With HSE06@PBE, we obtain for ordered Mg₀.₂Zn₀.₈O in Cm, no. 8 (biaxially strained by +1% in the (100) plane, cell otherwise fixed) a computed smallest direct gap of 2.852 eV. In the lab, Mg0.2Zn0.8O (alloy, Fm-3m) shows a smallest direct gap of 4.73 eV (film, abstract says band gap).

Calculations on tetragonal CaTiO3 in I4/mcm (-1.2% biaxial strain in the (001) plane) with GLLB-SC yield a computed smallest direct gap of 4.527 eV. When unstrained CaTiO3 (orthorhombic perovskite, Pnma) is measured, the smallest direct gap is 3.5 eV (Gamma-Gamma, approximate).

With DFT (PBE), we obtain for FeSi-type OsSi in P213 a computed smallest direct gap of 0.583 eV. In experiments on it, the band gap is 0.34 eV (direct).

With DFT (PBEsol), we obtain for Mg₃CdZn₂O₆ (magnesium cadmium zinc oxide) in Cm, no. 8 a computed smallest direct gap of 1.514 eV.

With RPBE, we obtain for Ca₂LaTaO₆ (calcium lanthanum tantalum oxide) in I4/m, no. 87 a computed smallest direct gap of 3.599 eV.

With r²SCAN+D3(BJ), we obtain for Al3PAs2 in Imm2 a computed smallest direct gap of 1.938 eV.

Calculations on Mg5Zn2O7 in C2/m (+4.5% uniaxial strain along [010], other dimensions held) with HSE06@PBE yield a computed smallest direct gap of 4.958 eV.

With DFT-LDA, we obtain for InGa3N4 in Amm2 (-1.5% biaxial strain in the (010) plane) a computed smallest direct gap of 0.737 eV. In the lab, In0.25Ga0.75N (alloy, wurtzite, P63mc) shows a band gap of 2.71 eV (film, spectroscopic ellipsometry).

Calculations on Cd2I3Cl in R-3m (+1.6% biaxial strain in the (0001) plane, other dimensions held) with HSE06@PBE yield a computed smallest direct gap of 2.781 eV.

Calculations on a two-dimensional crystal of SnSe₂ (tin selenide) (cell parameters taken from ZrSe₂) with r2SCAN meta-GGA yield a computed smallest direct gap of 1.465 eV.

With DFT (PBEsol), we obtain for hexagonal WO₃ in P6/mmm, no. 191 ((101̄0) in-plane biaxial strain of -2%) a computed smallest direct gap of 1.316 eV. Measurements on unstrained WO3 (P21/c) find a smallest direct gap of 3.5 eV (direct optical gap, photoelectrochemical).

With PBEsol+U, we obtain for NaCaAsO₄ in Pnma, no. 62 (cell parameters taken from NaMnAsO₄) a computed smallest direct gap of 3.832 eV.

Calculations on Li₄YNbN₄ (lithium yttrium niobium nitride) in P2/m, no. 10 with WC yield a computed smallest direct gap of 1.016 eV.

Calculations on YScInN3 in I4mm (+2% biaxial strain in the (100) plane) with r2SCAN meta-GGA yield a computed smallest direct gap of 1.012 eV.

With PBE0, we obtain for In₂Al₃As₄Sb in Cm, no. 8 (cell parameters taken from Ga₂Al₃As₄Sb) a computed smallest direct gap of 2.263 eV.

Calculations on HfSnO₄ (hafnium tin oxide) in R3̄m, no. 166 with HSE06@PBE yield a computed smallest direct gap of 4.518 eV.